Computed values

According to r2SCAN+SOC, Nb2WVC4 in P3m1 has a volume of 10.7 Å³/atom.
At the HISS level, Zn2Cu in P4/nmm (-1.2% biaxial strain in the (001) plane) (remark: without LO-TO splitting) shows a highest optical phonon frequency at Γ of 210 cm⁻¹.
According to PBEsol+SOC, cubic ZrCr₂Mn in F4̄3m, cubic has a D(E) averaged from about 0.2 eV below to about 0.2 eV above EF of 0.735 states/eV per atom.
At the SevenNet-0 (machine-learned potential) level, monoclinic Ta₆O in C2/m, monoclinic (under biaxial strain of -2.4% in the (001) plane) shows a strain energy of 9.624 meV/atom and a mean in-plane stress σ∥ (positive = tensile) of -4.163 GPa.
According to SevenNet-0 (machine-learned potential), tetragonal ScCoNiB₂ in I4̄m2, tetragonal has a Hill shear modulus of 67.49 GPa, a Hill Young's modulus EH of 179.9 GPa, a C11 of 254.3 GPa, a C12 of 147.7 GPa, a C13 of 138.5 GPa and a C33 of 256.3 GPa.
At the r²SCAN level, tetragonal Mg₂SnSe₄ in I4̄2m, tetragonal shows an effective mass of electrons of 0.30 m₀.
According to MS1, rutile GeO₂ in P4₂/mnm, tetragonal (applied [001]–[110] shear of +2.25%) has a calculated energy gap of 2.17 eV. In experiments on unstrained GeO2 (rutile, P42/mnm), the band gap is 4.68 eV.
According to r²SCAN, tetragonal Ti₂CuGe in P4/mmm, tetragonal (under biaxial strain of +0.5% in the (001) plane) has a volume of 14.7 Å³/atom.
At the GGA-PBEsol level, monoclinic ordered ZnS₀.₅Se₀.₂₅Te₀.₂₅ in Pm, monoclinic (+0.8% uniaxial deformation along [100]) shows a strain energy of 0.476 meV/atom and an axial stress under uniaxial loading (tensile positive) of 0.869 GPa.
According to GGA-PBEsol, orthorhombic TaRuNiCu in Pmmm, orthorhombic has a frequency of the lowest Γ-point optical mode (negative values denote imaginary frequencies) of 146.7 cm⁻¹, a total EPC strength λ of 0.095 and an electron mean free path (EMFP) at 300 K of 27.30 nm.
At the GGA-PBEsol level, wolframite-type MgWO₄ in P2/c, monoclinic (under biaxial strain of +2% in the (001) plane) (remark: without LO-TO splitting) shows a highest optical phonon frequency at Γ of 885 cm⁻¹. As measured, unstrained MgWO4 (P2/c) has a highest zone-centre phonon of 917 cm⁻¹ (Raman spectroscopy).
According to HSE12s, wolframite InTaO₄ (under biaxial strain of +0.5% in the (001) plane) has a calculated energy gap of 5.70 eV.
According to HSE12s, orthorhombic Ti₃Pt₃GeSi₂ in Imm2, orthorhombic has an incompressibility of 186 GPa.
According to GGA-PBEsol, orthorhombic ordered Ta₀.₅Nb₀.₅VN₂ in Pmm2, orthorhombic (remark: without LO-TO splitting) has a highest optical phonon frequency at Γ of 718 cm⁻¹.
According to r²SCAN, LaZn2Ga3 in P6/mmm has a calculated energy gap of 0.00 eV.
At the HSE06 level, monoclinic BAl₃P₃As in Pm, monoclinic shows an average nearest-neighbor distance at the 4-coordinate B site of 2.113 Å.
At the GGA-PBEsol level, tetragonal Al₂B₃N₅ in I4̄m2, tetragonal (under 10 GPa pressure) shows a frequency of the lowest Γ-point optical mode (negative values denote imaginary frequencies) of 200.8 cm⁻¹.
At the r²SCAN level, monoclinic ordered Ge₀.₆₂₅Si₀.₃₇₅ in Cm, monoclinic (under biaxial strain of +1% in the (010) plane) (remark: without LO-TO splitting) shows a highest optical phonon frequency at Γ of 404 cm⁻¹.
According to GGA-PBEsol, monoclinic KHCl₂ in C2/c, monoclinic has an effective mass of electrons of 0.46 m₀.
According to HSE06+D3(BJ), Ca2IrNi in R3m has a formation enthalpy of -0.08 eV per atom.
According to MACE-MPA-0 (machine-learned potential), tetragonal YSi₂TaO₈ in I4̄m2, tetragonal has an incompressibility of 194 GPa.
According to r²SCAN, monoclinic HfZrNiS₄ in Cm, monoclinic (under biaxial strain of -1% in the (001) plane) has a strain energy of 2.186 meV/atom and a mean in-plane stress σ∥ (positive = tensile) of -1.849 GPa.
According to PET-OMat-S (machine-learned potential), monoclinic Ga₂InN₂Sb in Cm, monoclinic has a formation enthalpy of 0.01 eV per atom.
According to r2SCAN+rVV10, monoclinic TiSn₂Se₆ in C2/m, monoclinic (-3.6% uniaxial deformation along [010]) has a D(E) averaged from about 0.2 eV below to about 0.2 eV above EF of 0.186 states/eV per atom.